First-principles data

r2SCAN run on (100)-oriented ThGaSi surface (space group I-4m2), t_film = 8.3 Å finished: mean distance to the nearest neighbour = 2.643 Å, distance between the film's outermost nuclei = 6.920 Å, shortest distance between two atoms = 2.355 Å
PBEsol run on Fe, (001) slab, ca. 10 Å thick, outermost iron exchanged for cobalt finished: density of states within about 0.2 eV of the Fermi level = 0.999 states/eV per atom, spin polarisation near the Fermi level = -13.25 %, largest spin moment on one atom = 2.535 μB
PBE run on (100)-oriented TaMnSi4 surface (space group C2/m), t_film = 11.7 Å finished: density of states within about 0.2 eV of the Fermi level = 0.508 states/eV per atom, spin polarisation near the Fermi level = 7.08 %, largest spin moment on one atom = 1.228 μB
vdW-DF-cx run on Z phase (NbCrN), (100)-oriented surface, t_film = 4.5 Å (remark: doubtful) finished: calculated band gap = 0.0 eV
MACE-MPA-0 (machine-learned potential) run on (100)-oriented SnO2 surface (space group I-4), t_film = 10.0 Å finished: surface energy = 0.1 J/m²
LDA run on (111)-oriented L12 ScIn3 surface, t_film = 7.7 Å finished: work function = 4.3 eV
PBEsol run on SiGeO4 (space group C2221), (110) surface, 10.0 Å film (remark: doubtful: the cells may differ in a second way, such as a distortion that only some of them made, so their differences needn't come from the stated change) finished: surface energy = 1.0 J/m²
LDA run on NbMoS4 (space group P-6m2), neutral O interstitial, under +3% of biaxial strain in the (0001) plane, 24-atom cell, from the pure elements (remark: doubtful: it includes the strain energy of another functional's geometry) finished: formation energy = -1.2 eV
PBEsol run on MgCo3O4 (space group C2/m), (100) surface, 14.3 Å film (remark: not the ground state; doubtful) finished: density of states within about 0.2 eV of the Fermi level = 0.754 states/eV per atom, spin polarisation near the Fermi level = -94.12 %
SCAN run on KBiF6 (space group P42/mcm) (remark: doubtful: it includes the strain energy of another functional's geometry) finished: formation energy = -2.3 eV per atom
PBE run on PtAg (space group P-6m2), nickel on the platinum site, 5.56% Ni-doped finished: density of states within about 0.4 eV of the Fermi level = 0.495 states/eV per atom
r²SCAN+D3(BJ) run on Sb4S3Se3 (space group Pmn21), sheet, 2 layers finished: electron effective mass = 0.24 electron masses
r2SCAN run on ScInZr2N4 (space group R3m), aluminum on the indium site, 1 of 4 replaced finished: substitution energy = -2.2 eV
SevenNet-l3i5 (machine-learned potential) run on Pd3PtGe4 (space group Pm) finished: transverse speed of sound in a polycrystal = 1.548 km/s, elastic Debye temperature = 203.8 K
PBEsol run on CuNiSe2 (space group P3m1) finished: density = 6.455 g/cm³, mean distance to the nearest neighbour = 2.321 Å, lattice constant a = 3.759 Å, lattice constant c = 17.67 Å, mean distance from Se to its 4 nearest neighbours = 2.365 Å
rVV10 run on C (space group R-3m), isolated sheet, 4-layer finished: work function = 4.3 eV; vs observed: C (graphene, P63/mmc): work function = 4.34 eV (monolayer, film)
revPBE+D3(BJ) run on rock-salt MgO, neutral interstitial hydrogen, in the magnesium-rich limit, using a cell of 32 atoms (remark: doubtful: it includes the strain energy of another functional's geometry) finished: formation energy = 3.7 eV
vdW-DF-cx run on In5Bi (space group R-3m), neutral indium-on-bismuth antisite, in the bismuth-rich limit, using a cell of 24 atoms (remark: doubtful: it includes the strain energy of another functional's geometry) finished: formation energy = 0.1 eV
MS2 run on ScTaO4 (space group I41md), neutral oxygen vacancy (next to 2 Sc and 1 Ta), periodic cell with 36 atoms finished: calculated widest gap near the Fermi level = 2.780 eV, calculated gap between filled and empty levels = 0.576 eV
EAM (force field) run on 4H-Cu finished: volume = 12 Å³ per atom; vs observed: Cu (Fm-3m): volume = 11.49 Å³/atom (180 K, diffraction)
HSE06@PBE run on BiGaCS (space group R3m), isolated sheet, 2-layer (remark: doubtful) finished: electron affinity = 5.5 eV
GLLB-SC run on BiSbI6 (space group R3) finished: calculated band gap = 3.4 eV
PBE run on MgCuSn (space group F-43m), (110) surface, 8.8 Å film finished: mean distance to the nearest neighbour = 2.666 Å, distance between the film's outermost nuclei = 6.801 Å, shortest distance between two atoms = 2.624 Å
r2SCAN run on Rb2PbCl6 (space group Fm-3m), neutral interstitial hydrogen, 36-atom cell, μi = μi(pure element) (remark: doubtful: the cell's symmetry or starting geometry may have kept it from a lower structure) finished: formation energy = 2.1 eV
LDA run on (10-10)-oriented AgPd2AuSn2 surface (space group P-3m1), t_film = 16.1 Å (remark: doubtful: the cells may differ in a second way, such as a distortion that only some of them made, so their differences needn't come from the stated change) finished: work function = 4.7 eV
PET-OMat-S (machine-learned potential) run on Ge2BiSbTe5 (space group Cm) finished: lowest optical phonon at the zone centre (negative if imaginary) = -66.37 cm⁻¹
PBE run on Ti2SiGe (space group P2/m) finished: density of states within about 0.4 eV of the Fermi level = 0.653 states/eV per atom
PBE run on (100)-oriented FeB-type TiSi surface, t_film = 6.5 Å finished: mean distance to the nearest neighbour = 2.451 Å, distance between the film's outermost nuclei = 4.857 Å, shortest distance between two atoms = 2.385 Å
PET-OMat-S (machine-learned potential) run on (100)-oriented NbAs surface (space group I41md), t_film = 3.4 Å finished: surface energy = 1.7 J/m²
PBE+D3 run on Ga2AlInO6 (space group R3) finished: shear modulus (Hill average) = 90.61 GPa, Young's modulus (Hill average) = 234.3 GPa, highest zone-centre vibration of the computed cell = 663.3 cm⁻¹, Poisson's ratio (Hill average) = 0.293, longitudinal speed of sound in a polycrystal = 7.159 km/s, transverse speed of sound in a polycrystal = 3.875 km/s
RPBE run on (001)-oriented TiNiSi2 surface (space group Pmmn), t_film = 9.7 Å finished: work function = 3.2 eV
HSEsol run on (11-20)-oriented SnSi2CGe2 surface (space group P3m1), t_film = 5.7 Å (remark: doubtful: the cell's symmetry or starting geometry may have kept it from a lower structure) finished: calculated band gap = 0.0 eV